DFT results

We ran r2SCAN on Y4AuO4(PO4)3 [P1] and found that its formation energy from the elements is -2.74 eV per atom. When Cs8K8Pb15PdCl48 [P1] is calculated with r²SCAN+rVV10, the formation energy from the elements is -1.76 eV per atom. We ran r2SCAN on LiCa3RuO6 [R-3c] and found that its total magnetic moment per atom is 0.00 μ_B/atom. When Cu3TaTeSe2S [Cm] is calculated with a fit to the RPA's screening (on r²SCAN's bands), the inverse screening length μ is 1.27 Å⁻¹. We ran r2SCAN on the Cl_i defect in Co2AlSi2 [P-3m1] and found that its lattice volume expansion due to a single chlorine interstitial is 16.6 Å³ and its change in total cell magnetisation on addition of one chlorine atom is 0.71 Bohr magnetons. We ran r2SCAN on a (010)-oriented Ba3Si2As4 surface [C2/c] and found that its r2SCAN molecular adsorption energy of H2 is -0.13 eV. When Fe2AlSi [Pm-3m] is calculated with r2SCAN, the incompressibility is 235 GPa. When Ti3Ni12Ga [P-6m2] is calculated with r2SCAN (remark: the magnetic order is undecided), the maximum local moment m_max is 0.13 Bohr magnetons, the magnetisation μ_0M is 0.04 T and the magnitude of the spin polarization at the Fermi level is 74 %. When Pd5GeBi [P4/mmm] is calculated with r2SCAN, the incompressibility is 146 GPa. We ran r2SCAN on Cr3Si-type Nb3Sb and found that its total magnetic moment per atom is 0.00 μ_B/atom. When HfIrGa [P-62m] is calculated with r2SCAN (remark: the magnetic order is undecided), the total magnetic moment per atom is 0.02 μ_B/atom. Experimentally, V4O7 (P-1) has a volume of 9.82 Å³/atom (diffraction). When V4O7 [P-1] is calculated with r²SCAN+U, the average volume per atom is 10.2 Å3/atom.